First-principles data

Gd-doped layered hexagonal AlN (4.17% of cation sites, layers held flat), fully relaxed Al46Gd2N48 supercell, one special quasi-random structure
functional: r2SCAN+rVV10
remark: not checked against measurements
unit-cell parameter a: 3.320 Å
c-axis lattice constant: 4.204 Å

Pca21-phase ZrO2 doped with 12.5% La and 6.25% Ge (cation-site basis) and containing 3.12% compensating O vacancies (O-site basis), fully relaxed Zr26La4Ge2O62 supercell, one special quasi-random structure
functional: r2SCAN+rVV10
remark: not checked against measurements; the polar phase is strongly distorted; a more distorted form of the stress-free polar phase is lower
unit-cell parameter a: 5.322 Å
lattice parameter b: 5.144 Å
c-axis lattice constant: 5.160 Å

wurtzite-type Al0.67Sc0.33N containing Si at 6.25% of cation sites and charge-balancing cation vacancies at 2.08% of cation sites, fully relaxed Al28Sc16Si3N48 supercell, one special quasi-random structure
functional: HSE
remark: not checked against measurements
unit-cell parameter a: 3.248 Å
c-axis lattice constant: 5.020 Å

Hf0.5Zr0.5O2 (polar orthorhombic, No. 29) doped with Gd and Nb on 12.5% and 12.5% of the cation sites respectively, fully relaxed Hf12Zr12Gd4Nb4O64 supercell, one special quasi-random structure
functional: r2SCAN+rVV10
remark: not checked against measurements
unit-cell parameter a: 5.277 Å
lattice parameter b: 5.072 Å
c-axis lattice constant: 5.097 Å

(Zn, Ti) co-doped layered hexagonal AlN with 8.33% Zn and 8.33% Ti on the cation sites, layers held flat, fully relaxed Al40Zn4Ti4N48 supercell, one special quasi-random structure
functional: GGA-PBEsol
remark: not checked against measurements
unit-cell parameter a: 3.321 Å
c-axis lattice constant: 4.205 Å

orthorhombic Pd2In in Pnma, no. 62, b is the shortest and c the longest lattice vector
functional: r²SCAN
a-axis lattice constant: 5.661 Å
b: 4.228 Å
c lattice constant: 8.286 Å

cubic zinc-blende ZnO with 16.7% of the cations substituted by Na and 16.7% by Al, fully relaxed Zn32Na8Al8O48 supercell, one special quasi-random structure
functional: LDA
remark: not checked against measurements
unit-cell parameter a: 4.513 Å

zinc blende AlN with Zn on 25% of the cation sites and Si on 25% of the cation sites, stress-free, one quasi-random Al24Zn12Si12N48 cell
functional: r²SCAN
remark: not checked against measurements
unit-cell parameter a: 4.368 Å

rutile-phase TiO2 containing 1 La in place of Ti and 1 F in place of O per 16 formula units, most stable configuration found, cell and ions fully relaxed, Cm symmetry, ideal rutile axes (a ≤ b)
functional: LDA
remark: not checked against measurements; the rutile cell is partly reconstructed; the rutile cell can't hold a distortion that may lower it
cell parameter a: 4.583 Å
b: 4.587 Å
c lattice parameter: 2.988 Å
volume per f.u.: 31.40 Å³
max. cell-angle deviation from 90°: 1.1 deg

SrTiO3 (perovskite, 4 f.u. cell, 1 Hf in place of Ti), P1 phase, (001) film, biaxial strain of +1%, a ≤ b in pseudocubic notation
functional: r2SCAN+rVV10
remark: not checked against measurements; for one orientation of the dopants
cell parameter a: 3.985 Å
b: 3.985 Å
c lattice parameter: 3.931 Å
volume per f.u.: 62.43 Å³
average M–X–M angle between connected octahedra: 166.6 deg
max. cell-angle deviation from 90°: 0.1 deg

boron-doped wurtzite AlN (4.17% of cation sites), (0001) growth plane, -2% biaxial strain, disorder represented by a single quasi-random Al46B2N48 supercell
functional: r2SCAN+rVV10
remark: not checked against measurements
unit-cell parameter a: 3.021 Å
c-axis lattice constant: 4.993 Å

wurtzite GaN co-doped with Be (16.7% of cation sites) and Zr (16.7% of cation sites), fully relaxed Ga32Be8Zr8N48 supercell, one special quasi-random structure
functional: r2SCAN+rVV10
remark: not checked against measurements
unit-cell parameter a: 3.207 Å
c-axis lattice constant: 5.080 Å

cubic zinc-blende GaN with 16.7% of the cations substituted by Ca and 16.7% by Ge, fully relaxed Ga32Ca8Ge8N48 supercell, one special quasi-random structure
functional: LDA
remark: not checked against measurements
unit-cell parameter a: 4.562 Å

substoichiometric polar Pca2_1 ZrO2 with uncompensated oxygen vacancies occupying 3.12% of the O sublattice, (111) film under 0% biaxial epitaxial strain, Zr32O62 cell
functional: r²SCAN
remark: not checked against measurements
unit-cell parameter a: 5.279 Å
lattice parameter b: 5.073 Å
c-axis lattice constant: 5.080 Å

zinc blende Ga0.75Sc0.25N with Lu on 8.33% of the cation sites, stress-free, one quasi-random Ga32Sc12Lu4N48 cell
functional: LDA
remark: not checked against measurements
unit-cell parameter a: 4.591 Å

LiPtGa2 in Fm-3m
functional: GGA-PBEsol
a-axis lattice constant: 6.0861 Å
expt.: a = 6.055 Å (diffraction)

wurtzite Al0.67Sc0.33N in which Mg replaces 12.5% of the cations and 4.17% of the N sites are left vacant for charge compensation, fully relaxed Al26Sc16Mg6N46 supercell, one special quasi-random structure
functional: HSE
remark: not checked against measurements
unit-cell parameter a: 3.333 Å
c-axis lattice constant: 4.901 Å

wurtzite Al0.67Sc0.33N with Ti on 2.08% of the cation sites and C on 2.08% of the anion sites, fully relaxed Al31Sc16TiCN47 supercell, one special quasi-random structure
functional: GGA-PBEsol
remark: not checked against measurements
unit-cell parameter a: 3.280 Å
c-axis lattice constant: 4.955 Å

lanthanum-doped wurtzite GaN (33.3% of cation sites), (0001) growth plane, -1% biaxial strain, disorder represented by a single quasi-random Ga32La16N48 supercell
functional: r²SCAN
remark: not checked against measurements
unit-cell parameter a: 3.410 Å
c-axis lattice constant: 5.583 Å

hexagonal WSe2 (tungsten diselenide) in P63/mmc, no. 194, 2H-type stacking
functional: rev-vdW-DF2
a-axis lattice constant: 3.302 Å
c lattice constant: 13.099 Å

yttrium-doped wurtzite GaN (33.3% of cation sites), (0001) growth plane, -1% biaxial strain, disorder represented by a single quasi-random Ga32Y16N48 supercell
functional: LDA
remark: not checked against measurements
unit-cell parameter a: 3.333 Å
c-axis lattice constant: 5.304 Å

D022 Al3Ti in I4/mmm
functional: r²SCAN
a-axis lattice constant: 3.825 Å
c lattice constant: 8.561 Å
expt.: a = 3.83, c = 8.57 Å (D022)

polar Pca2₁ ZrO2 containing Gd on 6.25% of cation sites together with compensating O-site vacancies on 1.56% of O sites, (111) growth plane, +1% biaxial strain, disorder represented by a single quasi-random Zr30Gd2O63 supercell
functional: GGA-PBEsol
remark: not checked against measurements
unit-cell parameter a: 5.281 Å
lattice parameter b: 5.095 Å
c-axis lattice constant: 5.137 Å

anatase cell of 8 TiO2 units with 1 Be and 2 Sb occupying Ti positions, stress-free P1 structure, lowest-energy arrangement identified, parent anatase axes, a ≤ b
functional: r2SCAN+rVV10
remark: not checked against measurements
cell parameter a: 3.811 Å
b: 3.813 Å
c lattice parameter: 9.649 Å
volume per f.u.: 35.04 Å³
max. cell-angle deviation from 90°: 0.8 deg